DFT results

- Ge2WO2F6 [Pc]: r2SCAN+rVV10 hole self-trapping energy 1.39 eV, depth of the self-trapped hole's level 3.05 eV
- CaTa4O11 [P6322]: DFT (r2SCAN) volume 12.9 Å³/atom [expt.: volume 12.84 Å³/atom (diffraction)]
- NaLiCdSiTe4 [I-4], (100) surface: r2SCAN+rVV10 ionization potential 5.63 eV
- MgF2 [P-31m]: HSEsol theoretical band gap 9.43 eV [expt.: MgF2 (P42/mnm): band gap 12.4 eV (reflectance)]
- CuAu-ordered CuAlS2: hybrid DFT (HSE06) theoretical band gap 2.76 eV [expt.: CuAlS2 (I-42d): band gap 3.46 eV]
- Cu2Ga2SeS3 [C2]: hybrid DFT (HSE06) magnetic moment 0.00 μB/atom
- Mg3Co4GaSnGe3 [P4/nmm]: DFT (r2SCAN) theoretical band gap 0.00 eV
- Zr32BC24N7 [Pmmm]: DFT (r2SCAN) shear modulus 180 GPa, Young's modulus 430 GPa
- Al4Si3P8 [P3m1]: DFT (r2SCAN) magnetic moment 0.00 μB/atom
- Cu3Ta2O8 [P-1]: hybrid DFT (HSE06) theoretical band gap 3.35 eV
- Nd3Ni2In2Sn5 [Cmmm]: DFT (r2SCAN) formation energy -0.61 eV/atom
- ordered Hg2TiTe1.5S0.5 [P-3m1]: DFT (r2SCAN) formation energy -0.57 eV/atom